crystal  symmetry  case  theory  remark  result  observed
rutile SnO2  P42/mnm  +2% biaxial strain in the (001) plane  PBE+D3  -  cell volume per atom 13.0 Å³ per atom  unstrained SnO2 (P42/mnm): volume 11.92 Å³/atom (diffraction)
Pb3Sn2O7  No. 63  -  r2SCAN  -  cell volume per atom 14.6 Å³ per atom  -
Ni3Cu3Sn2  No. 25  +2% biaxial strain in the (100) plane  PET-OMat-S (machine-learned potential)  -  E(ε) − E(0) 6.717 meV atom⁻¹; mean biaxial stress (tension positive) 3.749 GPa  -
Bi2O2S  No. 139  -  PBEsol  -  theoretical lowest direct band-gap energy E_dir 1.595 eV  -
WMo5  C2/m  +1% biaxial strain in the (100) plane  r2SCAN  -  lattice parameter a 9.430 angstrom; b 4.513 angstrom; length of lattice vector c 5.521 angstrom; density 11.54 g/cm³; avg. NN distance r_NN 2.711 angstrom; shortest center-to-vertex distance in the W coordination polyhedron 2.717 angstrom  -
PrAlSn  I41md  -3% biaxial strain in the (001) plane  SevenNet-0 (machine-learned potential)  -  cell volume per atom 25.6 Å³ per atom  -
In3GaTe4  -  two-dimensional structure, +4.5% biaxial strain in its plane  TPSS  -  ionization energy 5.31 eV  -
WMoS4  -  two-dimensional structure  PBEsol  doubtful: the gap is so narrow that the bands may be crossed or inverted  theoretical band gap 0.04 eV  -